Calculated properties

formula, space group, method, remark, result, measured
Ga₃Pd₂Ce(10-10) surface, P6/mmm, RPBE, -, DFT-RPBE energy of side-by-side CH₄ dissociation products 0.67 eV, -
"Si defect model 162069 (atoms added: 1 C, 1 N and 2 H, atoms removed: 1 Si, net charge: −1)", -, PBEsol, -, energy change from the start 0.20 eV, -
CrSBr (chromium sulfide bromide), Pmmn, r2SCAN+rVV10, -, energy of exfoliation 15.0 meV Å⁻², -
Na2SrAgH5, I4/mcm, r2SCAN, -, formation energy -0.3 eV/atom, -
NaGdS₂ (sodium gadolinium sulfide), C2/m, r2SCAN, -, density 4.43 g/cm3; energy relative to the most stable decomposition products 12 meV per atom; cohesive energy Ec 4.84 eV/atom, -
PbThSi2O8, I-4m2, "r2SCAN+rVV10, averaged at 300 K", -, average hole effective mass 1.78 m_e, -
β-MoB, Cmcm, r2SCAN+rVV10, -, atomic volume 10 Å³ per atom, MoB (I41/amd): volume = 10.23 Å³/atom (diffraction)
10^17.8 cm⁻³ Be-doped GaAs from growth at 600 °C and anion share 0.6, -, r2SCAN, an upper limit, log10 of the compensating charge density in cm⁻³ 12, -
Pb₃Ba₂Tl₂F₁₂, C2/m, r2SCAN, -, formation energy -2.9 eV/atom, -
Mn₈Sr₈O₂₁, P2/m, r2SCAN+U, -, total magnetic moment per atom 0.0 μB/atom, -
ThTeS, Pnma, "HSE06, on r2SCAN+rVV10's cells", -, dE_g/d(ln V) (HSE06) 3.97 eV; pressure coefficient of the HSE06 band gap -44.9 meV per GPa, -
IrRhPaBa, Pmmn, r2SCAN, -, theoretical energy gap 0.0 eV, -